When In$_4$GeS$_3$ [I4/mmm] is calculated with DFT-r2SCAN, the lattice parameter a is 5.620 Å, the unit-cell parameter c is 11.21 Å, the crystal density is 5.892 g/cm³ and the mean NN distance is 2.792 Å.
We ran DFT-r2SCAN on LaCo$_2$B$_2$ [I4/mmm] (-1% biaxial strain in the (001) plane) and found that its lattice parameter a is 3.544 Å, its unit-cell parameter c is 10.37 Å, its crystal density is 7.095 g/cm³, its mean NN distance is 2.182 Å, its shortest La nearest-neighbour distance is 3.055 Å and its d$_{max}$ from La to its first coordination shell is 3.544 Å. Measurements on unstrained LaCo2B2 (I4/mmm) find a = 3.61, c = 10.2 Å (polycrystal, powder X-ray diffraction).
We ran DFT-r2SCAN on SrCaO$_2$ [P4/mmm] and found that its lattice parameter a is 3.542 Å, its unit-cell parameter c is 5.004 Å, its crystal density is 4.224 g/cm³, its mean NN distance is 2.502 Å, its shortest O nearest-neighbour distance is 2.502 Å and its d$_{max}$ from O to its first coordination shell is 2.504 Å.
When GaAl$_2$N$_3$ [Cc] is calculated with DFT-r2SCAN, the lattice parameter a is 5.403 Å, the lattice constant b is 9.359 Å, the unit-cell parameter c is 5.404 Å, the crystal density is 4.273 g/cm³, the mean NN distance is 1.897 Å and the β angle of the conventional unit cell is 109.5 degrees.
When RbK2H2F [I4/mmm] (+0.75% biaxial strain in the (001) plane) is calculated with DFT-r2SCAN, the lattice parameter a is 4.019 Å, the unit-cell parameter c is 16.83 Å, the crystal density is 2.256 g/cm³, the mean NN distance is 2.786 Å, the shortest K nearest-neighbour distance is 2.758 Å and the d$_{max}$ from K to its first coordination shell is 2.844 Å.
We ran DFT-r2SCAN on Nb$_2$MoO$_8$ [P1] (+0.8% biaxial strain in the (001) plane) and found that its lattice parameter a is 3.885 Å, its lattice constant b is 4.014 Å, its unit-cell parameter c is 10.22 Å, its crystal density is 4.348 g/cm³, its mean NN distance is 1.823 Å and its shortest O nearest-neighbour distance is 1.716 Å.
When Ti$_2$ZnGa [P4/mmm] is calculated with DFT-r2SCAN, the lattice parameter a is 3.994 Å, the unit-cell parameter c is 3.837 Å, the crystal density is 6.262 g/cm³ and the mean NN distance is 2.769 Å.
When NbF$_4$ [I4/mmm] is calculated with r²SCAN+rVV10, the lattice parameter a is 4.069 Å, the unit-cell parameter c is 7.793 Å, the crystal density is 4.348 g/cm³, the mean NN distance is 1.939 Å, the shortest F nearest-neighbour distance is 1.876 Å and the d$_{max}$ from F to its first coordination shell is 2.034 Å. Measurements on NbF4 (I4/mmm) find a = 4.081, c = 8.162 Å (powder X-ray diffraction) and a density of 4.13 g/cm³ (powder, calculated from measured cell, X-ray diffraction).
We ran DFT-r2SCAN on InAlPAs [P-4m2] and found that its lattice parameter a is 4.086 Å, its unit-cell parameter c is 11.59 Å, its crystal density is 4.251 g/cm³ and its mean NN distance is 2.464 Å.
We ran DFT-r2SCAN on Mg$_2$ScWS$_3$O$_3$ [P1] and found that its lattice parameter a is 5.670 Å, its lattice constant b is 5.760 Å, its unit-cell parameter c is 6.126 Å, its crystal density is 4.434 g/cm³ and its mean NN distance is 2.082 Å.
We ran DFT-r2SCAN on Sr$_2$AlO$_3$H [I4mm] (+3% biaxial strain in the (110) plane) and found that its lattice parameter a is 3.796 Å, its unit-cell parameter c is 13.22 Å, its crystal density is 4.381 g/cm³, its mean NN distance is 2.162 Å, its shortest Sr nearest-neighbour distance is 2.537 Å and its d$_{max}$ from Sr to its first coordination shell is 2.780 Å.
We ran DFT-PBEsol on BaTeWO$_6$ [P3] and found that its lattice parameter a is 5.592 Å, its unit-cell parameter c is 5.351 Å, its crystal density is 6.243 g/cm³ and its mean NN distance is 1.954 Å.
We ran DFT-r2SCAN on CoSn2 [I4/mcm] (-3% uniaxial strain along [110]) and found that its lattice parameter a is 6.241 Å, its unit-cell parameter c is 5.475 Å, its crystal density is 9.237 g/cm³, its mean NN distance is 2.688 Å, its shortest Co nearest-neighbour distance is 2.669 Å and its d$_{max}$ from Co to its first coordination shell is 2.737 Å. In experiments on unstrained CoSn2 (C16, I4/mcm), a = 6.363, c = 5.456 Å.
We ran DFT-r2SCAN on Ge$_3$Si [P$\bar{4}$m2] and found that its lattice parameter a is 3.967 Å, its unit-cell parameter c is 5.600 Å, its crystal density is 4.635 g/cm³, its mean NN distance is 2.419 Å, its shortest Si nearest-neighbour distance is 2.409 Å and its d$_{max}$ from Si to its first coordination shell is 2.409 Å.
We ran r²SCAN+D3(BJ) on SiP [R$\bar{3}$m] and found that its lattice parameter a is 3.516 Å, its unit-cell parameter c is 22.62 Å, its crystal density is 2.430 g/cm³, its mean NN distance is 2.255 Å and its smallest separation between any silicon atom and another atom is 2.255 Å. In the lab, SiP (Cmc21) shows a density of 2.4 g/cm³ (powder).
We ran DFT-HSE06 on Cd$_3$Zn$_2$Se$_3$STe [Cm] (+2% uniaxial strain along [010]) and found that its lattice parameter a is 22.15 Å, its lattice constant b is 4.311 Å, its unit-cell parameter c is 5.873 Å, its crystal density is 5.309 g/cm³, its mean NN distance is 2.519 Å and its shortest Cd nearest-neighbour distance is 2.563 Å.
We ran DFT-r2SCAN on L12 FePd$_3$ [Pm$\bar{3}$m] (at 10 GPa) and found that its lattice parameter a is 3.800 Å, its crystal density is 11.35 g/cm³, its mean NN distance is 2.687 Å, its shortest Pd nearest-neighbour distance is 2.687 Å, its d$_{max}$ from Pd to its first coordination shell is 2.687 Å and its volume change is -4.628 %. Measurements on FePd3 (L1_2 (AuCu3 type), Pm-3m) at ambient pressure find a = 3.84 Å.
We ran DFT-PBEsol on Mn$_3$CoNi$_2$ [P4/mmm] and found that its lattice parameter a is 2.869 Å, its unit-cell parameter c is 8.488 Å, its crystal density is 8.109 g/cm³, its mean NN distance is 2.467 Å and its average distance d$_{avg}$ from Co to the 8 nearest atoms is 2.456 Å.
We ran DFT-r2SCAN on MgIn$_2$Se$_2$Te$_2$ [C2] and found that its lattice parameter a is 8.589 Å, its lattice constant b is 12.00 Å, its unit-cell parameter c is 6.113 Å, its crystal density is 4.854 g/cm³, its mean NN distance is 2.662 Å and its β angle of the conventional unit cell is 133.6 degrees.
We ran DFT-r2SCAN on Sr$_2$Ru$_4$Ge$_2$AsP [Amm2] (+2% biaxial strain in the (100) plane) and found that its lattice parameter a is 5.915 Å, its lattice constant b is 6.077 Å, its unit-cell parameter c is 10.84 Å, its crystal density is 7.082 g/cm³, its mean NN distance is 2.547 Å and its shortest Ge nearest-neighbour distance is 2.431 Å.
We ran DFT-HSE06 on Cs2PdH2 [I4/mmm] and found that its lattice parameter a is 4.543 Å, its unit-cell parameter c is 13.48 Å, its crystal density is 4.466 g/cm³ and its mean NN distance is 2.294 Å.
When Pb$_3$Ge$_5$ [Amm2] (+1.5% biaxial strain in the (010) plane) is calculated with DFT-r2SCAN, the lattice parameter a is 4.425 Å, the lattice constant b is 8.490 Å, the unit-cell parameter c is 12.78 Å, the crystal density is 6.812 g/cm³, the mean NN distance is 2.613 Å and the shortest Pb nearest-neighbour distance is 2.707 Å.
We ran DFT-r2SCAN on Ca3NF3 [Pm-3m] and found that its lattice parameter a is 4.792 Å, its crystal density is 2.886 g/cm³ and its mean NN distance is 2.396 Å.
We ran HSE06+D3 on F [Fmmm] (remark: doubtful: two programs disagree under rVV10) and found that its lattice parameter a is 3.285 Å, its lattice constant b is 5.294 Å, its unit-cell parameter c is 7.331 Å, its mean NN distance is 1.389 Å, its shortest F nearest-neighbour distance is 1.389 Å and its d$_{max}$ from F to its first coordination shell is 1.389 Å.
When Hf2PtS6 [P-3m1] (-1% uniaxial strain along [11-20]) is calculated with HSE06+D3, the lattice parameter a is 3.577 Å, the unit-cell parameter c is 17.35 Å, the crystal density is 6.469 g/cm³, the mean NN distance is 2.471 Å, the shortest S nearest-neighbour distance is 2.377 Å and the d$_{max}$ from S to its first coordination shell is 2.527 Å.
When δ-Sb$_2$Te (+3% biaxial strain in the (0001) plane) is calculated with r²SCAN+D3(BJ), the lattice parameter a is 4.436 Å, the unit-cell parameter c is 17.12 Å, the crystal density is 6.337 g/cm³, the mean NN distance is 3.015 Å, the shortest Te nearest-neighbour distance is 3.035 Å and the d$_{max}$ from Te to its first coordination shell is 3.191 Å. Experiment gives unstrained Sb2Te (P-3m1) a = 4.25, c = 17.58 Å.
We ran DFT-r2SCAN on AuInSn [P6$_3$mc] and found that its lattice parameter a is 4.523 Å, its unit-cell parameter c is 8.230 Å, its crystal density is 9.806 g/cm³ and its mean NN distance is 2.838 Å.
When Mg2Pd3Sn [P-3m1] is calculated with DFT-r2SCAN, the lattice parameter a is 4.537 Å, the unit-cell parameter c is 5.517 Å, the crystal density is 8.216 g/cm³ and the mean NN distance is 2.738 Å.
When CdSiPBi [I2$_1$2$_1$2$_1$] is calculated with DFT-r2SCAN, the lattice parameter a is 5.876 Å, the lattice constant b is 6.254 Å, the unit-cell parameter c is 11.62 Å, the crystal density is 5.918 g/cm³, the mean NN distance is 2.474 Å and the shortest Cd nearest-neighbour distance is 2.642 Å.
When Ti$_2$SnPtS$_8$ [P3m1] is calculated with r²SCAN+rVV10, the lattice parameter a is 3.515 Å, the unit-cell parameter c is 22.78 Å, the crystal density is 4.537 g/cm³ and the mean NN distance is 2.451 Å.
We ran DFT-HSE06 on Li$_3$MoO$_3$F$_3$ [R3] and found that its lattice parameter a is 5.061 Å, its unit-cell parameter c is 13.94 Å, its crystal density is 3.572 g/cm³ and its mean NN distance is 1.882 Å.
When Zn4S2SeTe [I-4] is calculated with DFT-r2SCAN, the lattice parameter a is 5.643 Å, the unit-cell parameter c is 11.25 Å, the crystal density is 4.935 g/cm³ and the mean NN distance is 2.396 Å.